HSE06 run on Nb2Cr3Mo (R-3m, #166) finished: average volume per atom = 14.4 Å^3/atom
MACE-MPA-0 (machine-learned potential) run on Ba2PdCu (Amm2) finished: average volume per atom = 32.7 Å^3/atom
PBEsol run on cubic boron arsenide finished: average volume per atom = 13.7 Å^3/atom [expt.: volume 13.63 Å³/atom (diffraction)]
PET-OMAD-S (machine-learned potential) run on Ti4Pt4Pb3Si (Amm2, #38) finished: average volume per atom = 19.4 Å^3/atom
SOGGA run on rocksalt scandium monosulfide (Fm-3m, #225) finished: average volume per atom = 16.9 Å^3/atom [expt.: volume 17.23 Å³/atom (diffraction)]
PET-OMat-S+D3(BJ) (machine-learned potential) run on ordered Hg0.8Zn0.2Se0.4Te0.6 (R3m, #160), (11-20)-plane biaxial strain: -2% finished: average volume per atom = 30.8 Å^3/atom
PET-OMat-S (machine-learned potential) run on Mg6ZrSn (Amm2) finished: average volume per atom = 22.4 Å^3/atom
PET-OMAD-S (machine-learned potential) run on RbI2 (I4/mmm, #139) finished: average volume per atom = 47.2 Å^3/atom
PBEsol run on InNiF6 (R-3, #148) (remark: doubtful) finished: average volume per atom = 12.6 Å^3/atom
PBEsol run on Ag3AsO4 (P-43n), +3% biaxial strain in the (001) plane finished: average volume per atom = 14.4 Å^3/atom [expt.: unstrained Ag3AsO4 (P-43n): volume 14.31 Å³/atom (diffraction)]
OFR2 run on Zr5TaC2N4 (P-6m2, #187) finished: average volume per atom = 12.0 Å^3/atom
r2SCAN+D3(BJ)+SOC run on CuInCl4 (I-4) finished: average volume per atom = 25.5 Å^3/atom
r²SCAN run on Pd2Pt3Ag4 (Fmm2) finished: average volume per atom = 15.9 Å^3/atom
PBEsol run on ordered Sn0.375Ge0.25Si0.375 (P3m1, #156), under 0.5 GPa finished: average volume per atom = 25.5 Å^3/atom
PET-OMat-S (machine-learned potential) run on Mn2CoZn (P4mm, #99), under 10 GPa finished: average volume per atom = 11.0 Å^3/atom
r2SCAN+D3(BJ)-ATM run on calcium magnesium oxide (Pmmn, #59), (001)-plane biaxial strain: +0.8% finished: average volume per atom = 11.6 Å^3/atom